First-principles data

[PBEsol] KTlAu₂I₄ (#23), (010) in-plane biaxial strain of -1.2%: orientationally averaged effective hole mass (harmonic average) = 2.753 m0, strain energy Es = 0.710 meV atom⁻¹, mean biaxial stress (tension positive) = -0.234 GPa
[PBEsol] TiW₆Al (#123): DOS within ~0.2 eV of EF = 0.777 states/eV per atom
[PET-OMAD-S (machine-learned potential)] Sc5Ag4Zn (P4/mmm), -4.5% uniaxial strain along [110]: strain energy Es = 10.73 meV atom⁻¹, uniaxial stress (tension positive) = -3.865 GPa
[PBEsol] NbMo2S4 (C2/m): DOS within ~0.2 eV of EF = 0.436 states/eV per atom
[PBEsol] AgBiS (P1), at 4 GPa: volume per atom = 23.0 Å³/atom
[HSE06] MgSiO3 post-perovskite (Cmcm), -2% biaxial strain in the (001) plane: volume per atom = 7.8 Å³/atom [expt.: unstrained MgSiO3 (Pbca): volume = 10.41 Å³/atom (diffraction)]
[PET-OMat-S (machine-learned potential)] Ti2Ir2SiGe (P21/m), at 8 GPa: volume per atom = 14.5 Å³/atom
[r2SCAN] Pb₇S₅Se₂ (#12), (001) in-plane biaxial strain of -1.5%: volume per atom = 27.0 Å³/atom
[r2SCAN] ZnIn₄As₄S (#160): theoretical minimum direct energy gap = 0.196 eV
[PET-MAD-S 1.6 (machine-learned potential)] Ti₄InSiN₂ (#187) (remark: without LO-TO splitting): top zone-centre optical mode = 562 cm-1
[LDA] Cd3Hg4S3Se4 (R3m) (remark: doubtful: it includes the strain energy of another functional's geometry): formation enthalpy = -0.42 eV/atom
[PET-MAD-S 1.6 (machine-learned potential)] Ba₄SnCl₁₀ (#87): G_VRH = 12.08 GPa, E_Hill = 32.44 GPa, elastic constant C11 = 55.82 GPa, elastic constant C12 = 25.08 GPa, elastic constant C13 = 22.27 GPa, elastic constant C33 = 59.07 GPa